First-principles data

PET-OMat-S (machine-learned potential) run on PtFeCo6 (space group Cmmm) finished: volume = 11.7 Å³ per atom
rev-vdW-DF2 run on W3PtS6Se2 (space group C2/m) finished: volume = 19.3 Å³ per atom
PET-OMat-S (machine-learned potential) run on Ti2W5 (space group C2/m), uniaxially strained by +0.8% along [010] finished: volume = 16.2 Å³ per atom
EAM (force field) run on Ni3CuAl2 (space group P3m1), biaxial ε∥ = +2.4%, (11-20) plane (remark: doubtful: it relaxed to a cell whose proportions differ from the given one's by over 8%) finished: volume = 13.2 Å³ per atom
GFN1-xTB (tight binding) run on Rh7Ag (space group Fm-3m), biaxial ε∥ = -2.4%, (001) plane finished: volume = 14.5 Å³ per atom
vdW-DF2 run on RhPd4Zn5 (space group P4/mmm), +2% uniaxial strain along [001] finished: volume = 15.8 Å³ per atom
HSE06+D3(BJ) run on C14H8S2 (space group P2_1/c) finished: volume = 10.8 Å³ per atom; vs observed: volume = 11.53 Å³/atom (293 K, diffraction)
DFT-PBEsol run on GeAs2 (space group Pa-3) finished: volume = 20.4 Å³ per atom
DFT-r2SCAN run on Cd2BiPO6 (space group Cmc2_1) finished: volume = 13.5 Å³ per atom
vdW-DF3-opt1 run on Hf3Pt4Ge4 (space group Immm) finished: volume = 16.8 Å³ per atom
SevenNet-0 (machine-learned potential) run on Mn2IrAl2B2 (space group Cmmm) (remark: doubtful: it relaxed to a cell whose proportions differ from the given one's by over 8%) finished: volume = 10.5 Å³ per atom
PET-MAD-S 1.6 (machine-learned potential) run on Nb5Mo3 (space group P4/mmm), uniaxially strained by -2.4% along [001] finished: volume = 17.1 Å³ per atom
PET-OMat-S (machine-learned potential) run on Zn3STe2 (space group Imm2) finished: volume = 26.1 Å³ per atom
EAM (force field) run on Ni3Fe (space group Pmmm) finished: volume = 10.5 Å³ per atom; vs observed: Ni3Fe (Pm-3m): volume = 11.14 Å³/atom (diffraction)
SCAN+rVV10 run on beta-O (space group R-3m) finished: volume = 15.6 Å³ per atom
PET-OMat-S (machine-learned potential) run on V5Al (space group C2/m) finished: volume = 13.8 Å³ per atom
DFT-PBEsol run on Mo3RuIrPt (space group Amm2), uniaxially strained by +2.4% along [001] finished: volume = 14.7 Å³ per atom
DFT-PBEsol run on TiRu6Si5 (space group Cmmm), uniaxially strained by -0.5% along [010] finished: volume = 12.5 Å³ per atom
DFT-r2SCAN run on elpasolite Rb2NaNiF6 finished: volume = 14.4 Å³ per atom
DFT-PBEsol run on Pb2AlNbO6 (space group Fm-3m) finished: volume = 12.0 Å³ per atom
DFT-HSE06 run on Pb5STe2Se2 (space group Imm2), uniaxially strained by +1% along [010] finished: volume = 31.1 Å³ per atom
PBEsol+D3(BJ) run on CS14 (space group R-3m) finished: volume = 22.3 Å³ per atom; vs observed: volume = 25.30 Å³/atom (diffraction)
GFN1-xTB (tight binding) run on AlB3As4 (space group R3m) finished: volume = 15.0 Å³ per atom
r2SCAN+D3(BJ) run on RuOCl2 (space group Immm), at 2 gigapascals finished: volume = 17.3 Å³ per atom
DFT-PBEsol run on InAl3As3Sb (space group Amm2) finished: volume = 25.7 Å³ per atom
LAK run on Ga2Al2NP3 (space group P3m1) finished: volume = 18.2 Å³ per atom
DFT-PBEsol run on Ag2HgGeS2Te2 (space group C2) finished: volume = 26.6 Å³ per atom
DFT-r2SCAN run on YLiO2 (space group P63/mmc) finished: volume = 15.0 Å³ per atom; vs observed: YLiO2 (P21/c): volume = 12.87 Å³/atom (diffraction)
DFT-PBEsol run on Hf2Ti2Si3 (space group C2/m) finished: volume = 16.4 Å³ per atom
DFT-r2SCAN run on Ca4BiTe2Br (space group Cccm) finished: volume = 32.4 Å³ per atom
MACE-MPA-0 (machine-learned potential) run on LaCoGaSi (space group Cmcm) finished: volume = 19.2 Å³ per atom
DFT-HSE06 run on Co5AlCu (space group I4mm) (remark: doubtful) finished: volume = 12.0 Å³ per atom